## Mg3ZnS4 (Pm-3m), neutral Zn interstitial, 32-atom cell
HSE03 results
computed maximum bandgap in the neighbourhood of the Fermi energy: 0.441 eV
computed electronic gap between occupied and empty levels: 0.441 eV

## tetragonal BaHfO2S (P4mm, no. 99)
HSE06@PBE results
computed maximum bandgap in the neighbourhood of the Fermi energy: 4.232 eV
computed electronic gap between occupied and empty levels: 4.232 eV

## cubic spinel zinc thioindate, neutral Zn-on-In antisite (ZnIn), supercell of 28 atoms
DFT (PBE) results
computed maximum bandgap in the neighbourhood of the Fermi energy: 1.003 eV
computed electronic gap between occupied and empty levels: 0.000 eV
experiment: undoped ZnIn2S4 (spinel, Fd-3m): band gap 2.4 eV (80 K, photoluminescence and resonant Raman)

## orthorhombic MgCoGeO4 (Imma, no. 74)
hybrid DFT (HSE06) results
remark: doubtful
computed maximum bandgap in the neighbourhood of the Fermi energy: 3.271 eV

## cubic BaSnO3 (Pm-3m)
vdW-DF-C09 results
computed maximum bandgap in the neighbourhood of the Fermi energy: 0.534 eV
computed electronic gap between occupied and empty levels: 0.534 eV
experiment: band gap 3.1 eV (perovskite)

## rhombohedral B2NP (R3m, no. 160), Ge dopant on a B site (GeB) (next to 1 N), 1 of 26 replaced
LAK results
computed maximum bandgap in the neighbourhood of the Fermi energy: 0.726 eV
computed electronic gap between occupied and empty levels: 0.000 eV

## orthorhombic ordered In0.75Ga0.25P (Amm2, no. 38)
DFT (PBE) results
computed maximum bandgap in the neighbourhood of the Fermi energy: 0.593 eV
computed electronic gap between occupied and empty levels: 0.593 eV
experiment: In0.75Ga0.25P (P63mc): band gap 1.6 eV (nanostructure, 10 K, photoluminescence assigned to band-to-band emission)

## rhombohedral yttrium monoaluminate (R32, no. 155), Ge dopant on an Al site (GeAl), 1 of 8 replaced
HSE06@PBE results
computed maximum bandgap in the neighbourhood of the Fermi energy: 2.530 eV
computed electronic gap between occupied and empty levels: 1.219 eV
net magnetic moment of the simulation cell (spin only): 0.999 μB
highest spin magnetic moment among all atomic sites: 0.229 μB

## triclinic ordered BiSbSe1.5Te1.5 (P1, no. 1), neutral Te-on-Se antisite (TeSe) (next to 1 Bi and 2 Sb), supercell of 30 atoms
hybrid DFT (HSE06) results
computed maximum bandgap in the neighbourhood of the Fermi energy: 0.389 eV
computed electronic gap between occupied and empty levels: 0.389 eV

## monoclinic ordered Sn0.5Ge0.25Si0.25O2 (C2, no. 5)
HSE06@PBE results
computed maximum bandgap in the neighbourhood of the Fermi energy: 4.410 eV
computed electronic gap between occupied and empty levels: 4.410 eV

## rhombohedral ordered Hg0.5Cd0.5Se0.5Te0.5 (R3m, no. 160), neutral Se-on-Te antisite (SeTe), supercell of 28 atoms
r²SCAN0 results
computed maximum bandgap in the neighbourhood of the Fermi energy: 1.341 eV
computed electronic gap between occupied and empty levels: 1.341 eV

## elpasolite Cs2NaYF6 (Fm-3m)
HSE06@PBE results
computed maximum bandgap in the neighbourhood of the Fermi energy: 9.363 eV
computed electronic gap between occupied and empty levels: 9.363 eV

## titanium(IV) oxide(B) (C2/m, no. 12), neutral Ti vacancy (VTi) (6-fold site), supercell of 36 atoms
r²SCANh results
computed maximum bandgap in the neighbourhood of the Fermi energy: 1.708 eV
computed electronic gap between occupied and empty levels: 1.311 eV
net magnetic moment of the simulation cell (spin only): 4 μB
highest spin magnetic moment among all atomic sites: 0.763 μB
experiment: TiO2 (TiO2 (B), C2/m): band gap 3.0 eV (n-type)

## hexagonal scandium oxysulphide (P6_3/mmc, no. 194)
DFT (PBE) results
computed maximum bandgap in the neighbourhood of the Fermi energy: 2.045 eV
computed electronic gap between occupied and empty levels: 2.045 eV

## marcasite-type osmium diphosphide
r²SCAN+rVV10 results
computed maximum bandgap in the neighbourhood of the Fermi energy: 0.915 eV
computed electronic gap between occupied and empty levels: 0.915 eV
experiment: optical gap 1.2 eV (ceramic, 298 K, approximate, sintered sample, diffuse reflectance)

## hexagonal In2ScAlO6 (indium scandium aluminum oxide) (P-6m2, no. 187)
HSE03 results
computed maximum bandgap in the neighbourhood of the Fermi energy: 3.604 eV
computed electronic gap between occupied and empty levels: 3.604 eV

## 15R-SiC (R3m), As substituting for C (site 2 of 5), 1 in 20
DFT-LDA results
computed maximum bandgap in the neighbourhood of the Fermi energy: 0.483 eV
computed electronic gap between occupied and empty levels: 0.000 eV
experiment: undoped SiC (15R, R3m): band gap 3.05 eV (indirect, exciton gap)

## MoS2, neutral Mo vacancy in a sheet, 36-atom cell
GFN1-xTB (tight binding) results
remark: doubtful
computed maximum bandgap in the neighbourhood of the Fermi energy: 0.492 eV

## tetragonal SrAu2Se4 (strontium gold selenide) (I4_1/a, no. 88), neutral H interstitial defect (H_i), supercell of 28 atoms
PBE+D3(BJ) results
computed maximum bandgap in the neighbourhood of the Fermi energy: 0.385 eV
computed electronic gap between occupied and empty levels: 0.000 eV

## Al2PAs (P3m1), In substituting for Al (next to 3 As and 1 P), 1 in 18
HSEsol results
computed maximum bandgap in the neighbourhood of the Fermi energy: 2.379 eV
computed electronic gap between occupied and empty levels: 2.379 eV

## B11SiAs2 (P1), far pair
RPBE results
computed maximum bandgap in the neighbourhood of the Fermi energy: 1.875 eV
computed electronic gap between occupied and empty levels: 0.000 eV

## rhombohedral ordered Mg0.5Zn0.5O (R-3m, no. 166), neutral Mg-on-Zn antisite (MgZn), supercell of 52 atoms
DFT (r2SCAN) results
computed maximum bandgap in the neighbourhood of the Fermi energy: 3.486 eV
computed electronic gap between occupied and empty levels: 3.486 eV
experiment: Mg0.5Zn0.5O (alloy): band gap 4.5 eV (film)

## rhombohedral ordered PbS0.5Se0.5 (R-3m, no. 166), +1.5% biaxial epitaxial strain on (0001), i.e. {111} referred to the cubic parent cell
SCAN results
computed maximum bandgap in the neighbourhood of the Fermi energy: 0.558 eV
computed electronic gap between occupied and empty levels: 0.558 eV
experiment: unstrained PbS0.5Se0.5 (alloy, Fm-3m): band gap 0.33 eV (300 K)

## rhombohedral Sn3PtS7Se (R3m, no. 160), neutral S vacancy (VS) (site 3 of 3), supercell of 24 atoms
r²SCANh results
computed maximum bandgap in the neighbourhood of the Fermi energy: 1.040 eV
computed electronic gap between occupied and empty levels: 1.040 eV

## trigonal ordered W0.5Mo0.5SSe (P3m1, no. 156)
PBE+D3(BJ) results
computed maximum bandgap in the neighbourhood of the Fermi energy: 0.340 eV
computed electronic gap between occupied and empty levels: 0.340 eV
experiment: W0.5Mo0.5SSe (alloy, P63/mmc): optical gap 1.74 eV (nanostructure, UV-Vis absorbance)

## rhombohedral lanthanum yttriate (R32, no. 155)
DFT (PBEsol) results
computed maximum bandgap in the neighbourhood of the Fermi energy: 3.819 eV
computed electronic gap between occupied and empty levels: 3.819 eV

## trigonal HgZn5SeTe5 (P3m1, no. 156), Ga dopant on a Zn site (GaZn) (site 2 of 5), 1 of 15 replaced
DFT (PBEsol) results
computed maximum bandgap in the neighbourhood of the Fermi energy: 0.372 eV
computed electronic gap between occupied and empty levels: 0.000 eV

## trigonal GeSi5 (P3m1, no. 156), P dopant on a Ge site (PGe) (site 2 of 2), 1 of 6 replaced
GFN1-xTB (tight binding) results
computed maximum bandgap in the neighbourhood of the Fermi energy: 0.354 eV
computed electronic gap between occupied and empty levels: 0.000 eV

## monoclinic ordered YTa0.5Nb0.5O4 (C2, no. 5), neutral Nb-on-Y antisite (NbY) (site 2 of 2), supercell of 24 atoms
DFT-LDA results
computed maximum bandgap in the neighbourhood of the Fermi energy: 2.776 eV
computed electronic gap between occupied and empty levels: 0.000 eV

## triclinic MoSSe (P-1, no. 2), Sn dopant on a Mo site (SnMo) (site 1 of 2), 1 of 8 replaced
PBE0 results
remark: doubtful
computed maximum bandgap in the neighbourhood of the Fermi energy: 0.993 eV
net magnetic moment of the simulation cell (spin only): 2 μB
highest spin magnetic moment among all atomic sites: 0.447 μB
experiment: MoSSe (P3m1): optical gap 1.68 eV (film, 1 layer, photoluminescence)

## monoclinic MgHfTiO5 (magnesium hafnium titanium oxide) (C2/m, no. 12)
DFT (PBEsol) results
computed maximum bandgap in the neighbourhood of the Fermi energy: 2.962 eV
computed electronic gap between occupied and empty levels: 2.962 eV

## 4H-germanium, substitutional Si (SiGe) (site 2 of 2), 1 of 32 replaced
DFT (r2SCAN) results
computed maximum bandgap in the neighbourhood of the Fermi energy: 0.288 eV
computed electronic gap between occupied and empty levels: 0.288 eV